First-principles data

Formula; Space group; System; Theory; Remark; Result; experiment
GaSe (gallium monoselenide); -; isolated sheet, uniaxially strained by +1.5% along a shortest lattice vector; PET-OMAD-S (machine-learned potential); -; lowest zone-center optical phonon frequency (negative if imaginary) 48.41 1/cm; -
trigonal RuCoRh; P3m1, #156; -; DFT (PBEsol); -; mean atomic volume 13 Å³ per atom; -
rutile tin(IV) oxide; P42/mnm, #136; +3% [001] uniaxial strain; rigid-ion Morse (force field); -; mean atomic volume 12 Å³ per atom; unstrained SnO2 (P42/mnm): volume = 11.92 Å³/atom (diffraction)
tetragonal Fe2CoPd; P4/mmm, #123; lattice fixed to that of Fe2CoNi; DFT-LDA; doubtful; spin polarization P close to the Fermi level -0.97 %; -
orthorhombic WPtO4; Cmmm, #65; -; PW91; doubtful: it includes the strain energy of another functional's geometry; formation energy from the elements -1.3 eV atom⁻¹; -
gamma-lithium aluminium oxide; -; -; DFT (PBEsol); -; total (electronic + ionic) dielectric constant 6; -
CdI2 (cadmium diiodide); -; isolated sheet, both in-plane lattice constants changed by -2%; PW91; -; ionization potential 6.3 eV; -
rhombohedral Y3AlO6; R3, #146; (0001) in-plane biaxial strain of -0.8%; HSE06@PBE; -; calculated smallest direct gap 6.670 eV; -
cubic NbMo; Pm-3m, #221; -; DFT (PBEsol); -; "ρ 9.646 g/cc; mean NN distance 2.764 Å; unit-cell edge length a 3.192 Å; mean bond length between the Nb site and its 8 nearest neighbours 2.764 Å"; -
Si4Ge2As3P3; -; sheet; DFT-LDA; doubtful; CBM depth below vacuum 3.8 eV; -
rock-salt mercury monoxide; Fm-3m, #225; -; MACE-MPA-0 (machine-learned potential); -; energy relative to zinc blende 36.17 meV per atom; -
orthorhombic GeMoN2F4; Amm2, #38; -; GLLB-SC; doubtful; hole conductivity effective mass (directional harmonic mean) 3.671 mₑ; -
monoclinic ordered Al0.5In0.5N; Cm, #8; (001) in-plane biaxial strain of -0.75%; DFT-LDA; -; calculated smallest direct gap 1.238 eV; Al0.5In0.5N (alloy, wurtzite, P63mc): optical gap = 2.56 eV (film, sputtered on sapphire, degenerate n-type 10^20-10^21 cm-3, Burstein-Moss shifted)
rock-salt vanadium(IV) carbide; -; -; AM05; -; bulk modulus B_0 325 GPa; -
hexagonal ordered GaTe0.5Se0.5; P63mc, #186; -; r2SCAN+D4; -; calculated smallest direct gap 0.875 eV; GaTe0.5Se0.5 (alloy, monoclinic, C2/m): band gap = 1.8 eV (nanostructure, photoluminescence)
monoclinic Ag2CO3 (disilver carbonate); C2/c, #15; -; DFT (PBE); without LO-TO splitting; top zone-centre optical mode 1440 1/cm; -
rhombohedral LaFe2BiO6; R32, #155; -; hybrid DFT (HSE06); -; maximum atom-resolved spin moment 4.245 μB; -
orthorhombic ordered PbZr0.5Ti0.5O3; Amm2, #38; +2% [100] uniaxial strain; DFT-LDA; -; "hole conductivity effective mass (directional harmonic mean) 0.523 mₑ; energy relative to the unstrained structure 2.863 meV per atom; σ_uniaxial (tensile > 0) 3.633 GPa"; -
monoclinic Ge3SO6; P21/m, #11; -; HSE06@PBE; -; calculated smallest direct gap 4.433 eV; -
rhombohedral NaAgNb2O6; R3, #146; -; DFT (PBEsol); doubtful: the result may have an error that comes from the set-up or the analysis; electron effective mass 0.91 mₑ; -
SnS2 (stannic sulfide); -; isolated sheet, both in-plane lattice constants changed by +3%; DFT (PBE); -; "energy relative to the unstrained structure 17.46 meV per atom; mean normal membrane stress (tension positive) 2.241 N/m"; -
tetragonal NaBiS2 (sodium bismuth disulfide); P4/mmm, #123; -; PBEsol+D3; doubtful: it includes the strain energy of another functional's geometry; energy relative to the I41/amd ordering 73.63 meV per atom; -
hexagonal Nb2GaCo3; P63/mmc, #194; -; DFT (PBEsol); -; electronic density of states near the Fermi level (within about 0.4 eV) 1.293 states/eV per atom; -
orthorhombic BaSnZr2O6; Pmm2, #25; -; DFT (PBE); -; formation energy from the elements -2.8 eV atom⁻¹; -
face-centered cubic aluminium; -; -; r2SCAN+rVV10; -; "electronic density of states near the Fermi level (within about 0.2 eV) 0.355 states/eV per atom; VRH shear modulus G 45.54 GPa; Hill Young's modulus E_H 117.7 GPa; structural energy difference ΔE relative to the hcp phase -38.65 meV per atom; Poisson's ratio (Voigt–Reuss–Hill average) 0.292; isotropic aggregate V_P 7.395 km/s"; shear modulus = 25.5 GPa (fcc), Young's modulus = 68.9 GPa (fcc, 298 K), Poisson's ratio = 0.34 (face-centered cubic), longitudinal speed of sound = 6300 m/s (293 K)
cubic AgCu2Ti; F-43m, #216; -; SevenNet-0 (machine-learned potential); -; mean atomic volume 15 Å³ per atom; -
Pb3HfTi2O9; Cmmm; at 8 GPa; DFT (r2SCAN); -; mean atomic volume 12 Å³ per atom; -
orthorhombic ordered Hg0.5Cd0.5Se0.25S0.25Te0.5; Pmm2, #25; ε_biax = +1% in the (001) plane, all other strains zero; DFT-LDA; -; "energy relative to the unstrained structure 1.821 meV per atom; average in-plane stress (σ_xx + σ_yy)/2 (tensile > 0) 1.081 GPa"; -
cubic ordered PbTe0.25Se0.75; Pm-3m, #221; -3.6% [111] uniaxial strain; DFT (PBEsol); -; mean atomic volume 29 Å³ per atom; -
hexagonal Co5Cu3; P-6m2, #187; (0001) in-plane biaxial strain of -1.2%; SevenNet-l3i5 (machine-learned potential); -; "energy relative to the unstrained structure 3.396 meV per atom; average in-plane stress (σ_xx + σ_yy)/2 (tensile > 0) -4.107 GPa"; -
CsSnBr2I; Pm; on the lattice of CsGeBr2I; PBE+D3; -; calculated band gap 0.0 eV; unstrained CsSnBr2I (alloy, Pm-3m): band gap = 1.62 eV (diffuse reflectance)
CdSnO3; Pnma; -; DFT (PBEsol); doubtful; calculated band gap 0.9 eV; band gap = 3.0 eV (powder)